| crystal | space group | system | experiment | method | remark | result |
|---|---|---|---|---|---|---|
| terbium rhodium germanide (Tb3RhGe3) | C2/m | - | - | r2SCAN | - | ρph(300 K) along the best-conducting direction (r2SCAN) 80.23 μΩ·cm |
| strontium calcium titanium oxide (SrCa3Ti4O12) | Pm | - | - | MPB, on r2SCAN with the gap of HSE06 | - | short-wavelength limit of anomalous group-velocity dispersion in a waveguide 675 nm |
| indium selenide (In3Se2) | R-3m | - | - | G0W0 from r2SCAN | - | hot-electron lifetime at 2 eV (G0W0) 14.0 fs; mean free path for inelastic scattering of 2 eV electrons at the G0W0 level 9.5 nm; mean free path for inelastic scattering of 5 eV electrons at the G0W0 level 1.6 nm; G0W0 hole lifetime at 2 eV 9.3 fs; hole IMFP at 2 eV (G0W0) 4.4 nm |
| barium yttrium nickel oxide (BaY2NiO5) | Immm | - | band gap = 2.3 eV (photoemission and inverse photoemission) | HSE06 | - | calculated Eg (direct) 3.85 eV |
| CaGeTe2 | Pm | - | - | r2SCAN | - | lattice thermal conductivity along the a axis at 300 K from the Boltzmann transport equation with r2SCAN 3.05 W/mK; κL along b at 300 K (r2SCAN, phonon BTE) 4.62 W/mK; lattice contribution to the c-axis thermal conductivity at 300 K from Boltzmann transport theory at the r2SCAN level 2.30 W/mK; mean free path above which phonons carry half of the heat at 300 K (Boltzmann transport, r²SCAN) 15.5 nm; lattice contribution to the thermal conductivity at 300 K (directional average, single isotope per element, r2SCAN + BTE) 3.41 W/mK; four-phonon contribution to the total scattering rate of heat-carrying phonons at 300 K (BTE, r2SCAN) 12.6 % |
| barium gallium germanide (BaGaGe) | P63/mmc | (11-28) surface plane | - | r2SCAN | - | work function Φ 3.10 eV |
| alpha-MnSe | Fm-3m | - | - | r2SCAN | without scattering by spins | lattice thermal conductivity along the a axis at 300 K from the Boltzmann transport equation with r2SCAN 4.70 W/mK; κL along b at 300 K (r2SCAN, phonon BTE) 4.70 W/mK; lattice contribution to the c-axis thermal conductivity at 300 K from Boltzmann transport theory at the r2SCAN level 4.70 W/mK; lattice contribution to the thermal conductivity at 300 K (directional average, single isotope per element, r2SCAN + BTE) 4.73 W/mK; lattice thermal conductivity along the most conductive direction at 300 K (BTE, r2SCAN) 4.70 W/mK |
| ordered Hg0.5Zn0.5S | P-4m2 | - | - | r2SCAN+rVV10 | - | bulk modulus B 71 GPa |
| Cu2CdGeSe3S | Cm | - | - | HSE06 | - | V/N 22.5 Å³/atom |
| zinc gallium oxide (Zn2Ga2O5) | R3m | - | - | r2SCAN | - | E_form -1.84 eV per atom |
| HfSn2O4 | P42/mbc | (110) surface | - | r2SCAN+rVV10 | - | γ_surf 0.48 J/m² |
| titanium tin oxide (TiSnO4) | Cmmm | - | - | r2SCAN+U | - | shear modulus G 109 GPa; Young's modulus of elasticity 281 GPa |
| barium tantalum oxide (Ba3Ta2O8) | R-3m | gap: HSE06, wavelength: 420, thickness: 500 | - | r2SCAN with independent particles and HSE06's gap, where absorption reaches 1 per μm | by direct transitions alone, 0.27 eV above the indirect gap | optical absorption edge taken at α = 1 μm⁻¹ 6.35 eV |
| lanthanum bismuth selenide (La3BiSe6) | Cmc21 | - | - | DD-r2SCANH with spin-orbit coupling | - | calculated band gap 1.97 eV |
| ScNi5 intermetallic | P6/mmm | - | - | G0W0 from PBEsol | - | excited-electron lifetime at 2 eV from one-shot GW on top of PBEsol 7.0 fs; PBEsol+G₀W₀ inelastic mean free path (IMFP) of 2 eV electrons 2.1 nm; PBEsol+G₀W₀ inelastic mean free path (IMFP) of 5 eV electrons 1.0 nm; hole lifetime at 2 eV (G0W0 on PBEsol) 1.7 fs; hot-hole inelastic scattering length at 2 eV by G0W0 starting from PBEsol 0.3 nm; majority/minority spin ratio of the hot-electron mean free path at 2 eV from one-shot GW on top of PBEsol 1.56 |
| ZnGaAsS | R3m | - | - | r2SCANh | - | calculated band gap 2.05 eV |
| magnesium platinum aluminum germanide (Mg3PtAl3Ge2) | P-62m | - | - | r2SCAN | - | V/N 17.4 Å³/atom |
| zirconium vanadium nitride (ZrVN) | P4/nmm | - | - | r2SCAN | - | principal plasma energy ratio ħω_p,mid/ħω_p,max 0.98; planar-surface αs 46 %; T_vis (daylight, 200 nm thick film) 0.00 %; plasmonic figure of merit −ε′/ε″ at 555 nm 0.00; R at 555 nm 43 %; polarization-dependent reflectance difference (555 nm) 3 points |
| AgAlCl4 (silver tetrachloroaluminate) | I-4 | (100) surface plane | - | r2SCAN | - | VBM depth below vacuum 7.68 eV |
| titanium molybdenum nitride (Ti3MoN4) | Pm-3m | - | - | r2SCAN+DMFT at 600 K with no U on the anions | - | visible light transmittance of a 10 nm metal film (DMFT) 50 %; solar absorptance αs of a planar surface (DMFT) 29.4 %; reflectivity at 5000 nm (DMFT) 96 %; calculated paramagnetic-state gap in the dynamical mean-field theory calculation of optical properties 0.0 eV |
| Pb | Fm-3m | - | - | Meep, on r2SCAN+rVV10 | - | dense-line contrast of the mask 95.7 %; two-pitch best-focus delta of the mask 21.2 nm |
| monoclinic scandium oxyfluoride | P21/c | - | volume = 11.46 Å³/atom (diffraction) | HSE06 | - | V/N 11.5 Å³/atom |
| Sr2Ge3O8 | P63mc | temperature: 300 | - | Boltzmann equation in PET-MAD, on a structure that the potential relaxed and DFT didn't | - | wave-like tunneling fraction of κL at 300 K from the Boltzmann transport equation with a machine learning potential 17.47 %; four-phonon scattering fraction for heat-carrying phonons at 300 K (BTE, MLIP) 3.7 %; phonon MFP at 50% of cumulative κL at 300 K from the Boltzmann transport equation with an MLIP 17.8 nm; a-axis lattice thermal conductivity at 300 K (BTE, machine-learned potential) 3.17 W/mK; BTE-calculated LTC along the b axis at 300 K using a machine-learning force field (MLFF) 3.17 W/mK; c-axis κ_lat at 300 K from Boltzmann transport with a machine-learned force field 2.57 W/mK |
| rutile (titanium dioxide) | - | - | - | HSE06 | - | net magnetic moment μ 0.00 μB per atom |